Simulation summary

We ran HSE06@PBE on ordered Mg0.25Cd0.75S0.5Se0.5 (Cm, monoclinic) (biaxial ε∥ = -2%, (001) plane) and found that its calculated energy band gap is 1.90 eV. When CdZn3SSe3 (R3m) (+2% uniaxial strain along [1-100], other dimensions held) is calculated with DFT (LDA), the calculated energy band gap is 1.00 eV. We ran DFT (PBE) on CuLi2NaO2 (I4mm, tetragonal) (+3% biaxial (001) strain at constant perpendicular cell length) and found that its calculated energy band gap is 2.37 eV. When O6PbSrZr2 (P4/mmm, tetragonal) is calculated with hybrid DFT (HSE06), the calculated energy band gap is 4.31 eV. When thortveitite-type In2O7Si2 (using the In2Ge2O7 cell parameters) is calculated with PBE0@PBE, the calculated energy band gap is 4.40 eV. We ran GLLB-SC on an isolated sheet of ordered In0.5Ga0.5S (using the InGaSe2 cell parameters) and found that its calculated energy band gap is 2.15 eV. We ran DFT (r2SCAN) on Ni4Cd3Ge3 (P2/m) (at 5 GPa) and found that its calculated energy band gap is 0.00 eV. We ran LDA (VWN) on orthorhombic SeSn (Pnma, orthorhombic) (uniaxial strain ε = +0.75% along [010]) (remark: doubtful: the k-points may have missed a band edge, or a crossing of bands) and found that its calculated energy band gap is 0.54 eV. In experiments on unstrained SeSn (Pnma), the band gap is 0.9 eV (indirect). We ran WC on Pb5S2Se3 (C2/m) and found that its calculated energy band gap is 0.15 eV. When ordered Zr0.5Ti0.5O2 (Cmmm, orthorhombic) (under uniaxial strain of +1.5% in the [001] direction, other dimensions fixed) is calculated with DFT (LDA), the calculated energy band gap is 2.11 eV. Experiment gives unstrained Zr0.5Ti0.5O2 (alloy, Pbcn) a band gap of 3.65 eV (diffuse reflectance at room temperature). When InPS4 (I-4) (+2% biaxial strain in the (001) plane) is calculated with PBE0@PBE, the calculated energy band gap is 4.12 eV. Measurements on unstrained InPS4 (I-4) find a band gap of 3.44 eV. We ran GLLB-SC on defect chalcopyrite Al2HgS4 (at 2 gigapascals) and found that its calculated energy band gap is 3.84 eV. When ordered Ba0.5Sr0.5Ga2 (Pmmm, orthorhombic) is calculated with DFT (PBEsol), the calculated energy band gap is 0.00 eV. When MgO4Sn3 (P4mm, tetragonal) is calculated with rVV10, the calculated energy band gap is 1.26 eV. When BNbO4 (Cmmm, orthorhombic) is calculated with DFT (PBE), the calculated energy band gap is 0.84 eV. When Al2Cd3O8Sn (Cm, monoclinic) is calculated with r2SCAN+D3(BJ), the calculated energy band gap is 1.40 eV. We ran GW (G0W0@PBE) on B3 OZn and found that its calculated energy band gap is 1.52 eV. When OZn (F-43m) is measured, the band gap is 3.27 eV (zinc blende). We ran DFT (PBEsol) on As4Cd4Co4LaY (Pm, monoclinic) (using the LaYCo4Au4As4 cell parameters) and found that its calculated energy band gap is 0.00 eV. We ran HSE06+D3(BJ) on AlSb (P63/mmc) and found that its calculated energy band gap is 0.00 eV. In experiments on AlSb (phase not stated), the band gap is 1.65 eV (77 K, indirect). We ran DFT (LDA) on Cs2I6Sn (Fm-3m, cubic) (uniaxial strain ε = -2% along [001]) and found that its calculated energy band gap is 0.00 eV. We ran HSE06@PBE on an isolated sheet of Br2Cd (using the CdCl2 cell parameters) and found that its calculated energy band gap is 4.42 eV. When Cl6Cs2NaY (Fm-3m, cubic) is calculated with DFT (r2SCAN), the calculated energy band gap is 5.65 eV. We ran HSE03 on Al2InN4Y (Pmmm, orthorhombic) and found that its calculated energy band gap is 1.87 eV. We ran DFT (PBE) on Ba2ZnBi2 (Ibam) (+3% biaxial strain in the (010) plane) (remark: doubtful: the gap is so narrow that the bands may be crossed or inverted) and found that its calculated energy band gap is 0.07 eV. When BrCdHO (P63mc, hexagonal) (using the HCdOCl cell parameters) is calculated with HSE06@PBE, the calculated energy band gap is 2.73 eV. We ran HSE06@PBE on ordered Ge0.75Si0.25O2 (P2, monoclinic) (uniaxial strain ε = +1.5% along [100]) and found that its calculated energy band gap is 3.88 eV. When wurtzite BeSe (P63mc, hexagonal) is calculated with DFT (PBE), the calculated energy band gap is 3.32 eV. As measured, BeSe (F-43m) has a band gap of 4.0 eV. We ran DFT (PBE) on InAlSb2 (P-4m2) and found that its calculated energy band gap is 0.26 eV. When Co3FeNi4 (P2/m, monoclinic) is calculated with DFT (PBE), the calculated energy band gap is 0.00 eV. When BiSe4V (P-6m2, hexagonal) (biaxial ε∥ = +1.5%, (0001) plane) is calculated with DFT (LDA), the calculated energy band gap is 0.00 eV. We ran WC on Al4HfZrC5 (R3m) (-3% biaxial strain in the (0001) plane) and found that its calculated energy band gap is 0.00 eV. We ran rev-vdW-DF2 on C5Si3 (Cm, monoclinic) and found that its calculated energy band gap is 0.32 eV.